First-principles data

| Compound | Space group | System | Theory | Result | measured |
|---|---|---|---|---|---|
| Sr2Te3Se3 | Cm | - | HSE06 | lowest photon energy hν with α ≥ 10 μm⁻¹ 2.160 eV; reflectivity R(λ = 589 nm) 37.10 %; real refractive index (589 nm) 4.081; extinction coefficient κ (λ = 589 nm) 0.369; real refractive index (193 nm) 1.718; extinction coefficient κ (λ = 193 nm) 1.801 | - |
| 2H-elemental silver | - | - | BEEF-vdW | theoretical bandgap energy 0.00 eV | Ag (Fm-3m): band gap = 0 eV (a metal, no gap) |
| Cd4SnGeO8 | F-43m | neutral Ge-on-Sn antisite, 56-atom cell | HSE06 | theoretical largest E$_{g}$ near the Fermi energy 2.023 eV; theoretical highest occupied to lowest unoccupied eigenvalue gap 2.023 eV | - |
| Zr3TaSi2 | Fmm2 | neutral Si vacancy, 36-atom cell | r2SCAN+D3(BJ)-ATM | electronic DOS in a window of about ±0.4 eV centered on the Fermi energy 0.495 states/eV per atom | - |
| K3Na3Pt3SbTe5 | Cm | middle pair | PET-OMat-S+D3(BJ) (machine-learned potential) | E$_{int}$ of the pair (< 0 for attraction) 0.062 eV | - |
| (001)-oriented TaRhP surface | Pnma | film thickness 3.6 Å | r2SCAN+D3(BJ)-ATM | electronic DOS in a window of about ±0.2 eV centered on the Fermi energy 0.761 states/eV per atom | - |
| Sc$_{3}$Pd$_{2}$In$_{3}$ | P$\bar{6}$2m | - | PBEsol | V/N 19.8 Å3/atom | - |
| (11$\bar{2}$0)-oriented Ti$_{2}$RhNiSb$_{2}$ surface | R3m | film thickness 8.4 Å | PBEsol | ⟨d$_{NN}$⟩ 2.486 Å; separation of the film's two opposite outermost atomic planes 6.793 Å; shortest interatomic distance 2.381 Å | - |